Simulation summary

According to HSE06, ZnInO(PO4) (Pnma) has a frequency of the highest optical mode at Γ calculated with the HSE06 hybrid functional, neglecting LO–TO splitting of 1162 cm^-1.
According to r²SCAN, Sn(CN2)2 (Pbcn) has a calculated E_g of 2.97 eV.
At the r²SCAN level, the (-111) surface of Mg4InGa7Te16 (P1) shows a surface energy σ of 0.38 J m-2.
Measurements on ZrFe2 (Fd-3m) find a saturation moment per atom of 1.153 μB (single crystal, 4.2 K, saturation magnetization). According to r²SCAN, C15 ZrFe2 has a magnetic moment per atom of 1.19 μB/atom.
At the r²SCAN level, Ta27C26O (#225) (nonmagnetic calculation) shows a volume per atom of 11.1 Å3/atom.
According to r2SCAN+D4, Li2HfN2 (#164) has a magnetic moment per atom of 0.00 μB/atom.
According to r²SCAN, HfVSi2 (#55) has a volume per atom of 15.2 Å3/atom.
According to r2SCAN+rVV10, KCrP (#129) (nonmagnetic calculation) has a mass density of 2.76 g/cc, an atomization energy per atom of 3.05 eV atom⁻¹ and a total density of states (TDOS) at E_F of 0.552 per eV per atom.
According to r²SCAN, GdY17Ga6O36 (Cm) has a formation energy of -3.37 eV atom⁻¹.
At the a learned potential, quasi-harmonic to first order, on a structure that the potential relaxed and DFT didn't level, Y2Ni2O7 (#227) shows a linear thermal expansion coefficient α_c at 300 K calculated with a machine learning interatomic potential of 6.8 ×10⁻⁶ K⁻¹.
At the r2SCAN+rVV10 level, a (01-12)-oriented surface of thallium metaborate (#167) shows a surface energy σ of 0.30 J m-2.
According to r2SCAN+U+rVV10, a (0001)-oriented surface of Ni6Mo2Sb2O17 (#155) has an ionization energy (IE) calculated with a semilocal XC functional of 8.70 eV and an E_vac − E_CBM (semilocal DFT) of 6.59 eV.